Calculated properties

MACE-MPA-0 (machine-learned potential) gives W2TiRuO8 (space group Cm) a lowest optical phonon frequency at Γ (imaginary shown as negative) of -117.6 cm^-1.
GGA-PBEsol gives ZrC (space group P63mc, No. 186) a lowest optical phonon frequency at Γ (imaginary shown as negative) of 92.43 cm^-1.
GGA-PBEsol predicts that Nd2Se3 (space group P-3m1) has a net spin moment of 1.2 μ_B/atom.
GGA-PBE predicts that Zn4WO7 (space group F-43m) (-2% biaxial strain in the (111) plane) has a calculated band gap of 2.7 eV.
r²SCAN predicts that ThPtSn (space group F-43m) (remark: without LO-TO splitting) has a highest Γ-point phonon frequency of 142 cm^-1.
GGA-PBEsol gives HfSrO3 (space group P4/mbm, No. 127) a ΔEf of -3.5 eV atom⁻¹. In the lab, HfSrO3 (Pnma) shows a formation enthalpy of -1784 kJ/mol (298 K, Kubaschewski's thermochemical tables).
GGA-PBEsol gives ordered IrGe0.4Si0.6 (space group P4/mmm, No. 123) (remark: without LO-TO splitting) a highest Γ-point phonon frequency of 430 cm^-1.
r²SCAN gives MoYSe3 (space group P3m1, No. 156) (under biaxial strain of +2.4% in the (0001) plane) an electronic density of states near the Fermi level (within about 0.2 eV) of 0.352 states/eV per atom, a spin polarization P close to the Fermi level of -32.13 % and a maximum spin magnetic moment on a single atom of 1.787 μB.
GGA-PBEsol predicts that ordered NiGe0.25Si0.75 (space group Pm, No. 6) (+3% biaxial (001) strain at constant perpendicular cell length) has an electronic density of states near the Fermi level (within about 0.2 eV) of 0.287 states/eV per atom.
GGA-PBEsol gives B1 CsCl a mean high-frequency relative permittivity of 2.500. In the lab, CsCl (Pm-3m) shows an electronic permittivity of 2.63 (290 K).
GFN1-xTB (tight binding) gives Ge2SiC (space group R3m, No. 160) a mean atomic volume of 17 Å³ per atom.
PBE+D3 predicts that an ultrathin sheet of GePH6F has a harmonic mean of the directional hole effective masses of 3.485 m_0.
GGA-PBE predicts that GaYN2 (space group Pmc21, No. 26) has a mean atomic volume of 15 Å³ per atom.
GGA-PBEsol gives Ge2In2STe4 (space group Cm, No. 8) a ΔEf of -0.1 eV atom⁻¹.
AM05 predicts that AlGa2InO6 (space group R3, No. 146) (remark: doubtful: it includes the strain energy of another functional's geometry) has a ΔEf of -2.1 eV atom⁻¹.
GGA-PBEsol predicts that Ga2Al5 (space group C2/m) has an electronic density of states near the Fermi level (within about 0.2 eV) of 0.378 states/eV per atom.